Simulation summary

When SV in Pmmn is calculated with DFT-r2SCAN, the bulk modulus is 91 GPa.
We ran r2SCAN+U on BaCoO6Ra2 in C2/c and found that its bulk modulus is 51 GPa.
When N3ThW in Pm-3m is calculated with DFT-r2SCAN, the bulk modulus is 288 GPa.
In experiments on InSe (3-layer polytype, R3m), the bulk modulus is 24 GPa (single crystal, single-crystal X-ray diffraction under pressure). When InSe in Pnnm is calculated with r2SCAN+rVV10, the bulk modulus is 32 GPa.
When B4FeMn in Pmc2_1 is calculated with DFT-r2SCAN, the bulk modulus is 308 GPa.
We ran DFT-r2SCAN on NiO6V2 in P2_1/c and found that its bulk modulus is 130 GPa.
When B4O12Sr2TiZr in R-3 is calculated with DFT-r2SCAN, the bulk modulus is 114 GPa.
We ran DFT-r2SCAN on ZnAl3SiAs5 in R3m and found that its bulk modulus is 73 GPa.
We ran DFT-PBEsol on Sb2Sn7Te2 in R-3m and found that its bulk modulus is 50 GPa.
We ran DFT-r2SCAN on O4Tl3V in P6_3 and found that its bulk modulus is 8 GPa.
We ran DFT-r2SCAN on CGeZr3 in Cmcm and found that its bulk modulus is 153 GPa.
We ran DFT-r2SCAN on B2Hf2N in P-6m2 and found that its bulk modulus is 262 GPa.
We ran DFT-r2SCAN on CuGa2Nb2Zn3 in Fmmm and found that its bulk modulus is 145 GPa.
When ZnBe2V2O8 in P-3 is calculated with DFT-r2SCAN, the bulk modulus is 129 GPa.
When Ti2Nb2W2Zn in I4/mmm is calculated with DFT-r2SCAN, the bulk modulus is 173 GPa.
When O8Sc4Sr3 in R-3m is calculated with DFT-r2SCAN, the bulk modulus is 131 GPa.
We ran DFT-r2SCAN on AuO in I4_1/a and found that its bulk modulus is 121 GPa.
We ran r2SCAN+U on BiCu2O4 in C2/c and found that its bulk modulus is 155 GPa.
We ran r2SCAN+rVV10 on Fe4SiTe2Ti3 in P3m1 and found that its bulk modulus is 183 GPa.
When HgZnSe2 in I-42d is calculated with r2SCAN+rVV10, the bulk modulus is 60 GPa.
When ThHf8Se18 in R-3m is calculated with r2SCAN+rVV10, the bulk modulus is 34 GPa.
In experiments on PbO2 (Pbcn), the bulk modulus is 141 GPa (II). We ran DFT-r2SCAN on alpha-PbO2 in Pbcn and found that its bulk modulus is 125 GPa.
When MgNNa3 in P4/nmm is calculated with DFT-r2SCAN, the bulk modulus is 18 GPa.
When CuLu2O4 in I4/mmm is calculated with r2SCAN+U, the bulk modulus is 171 GPa.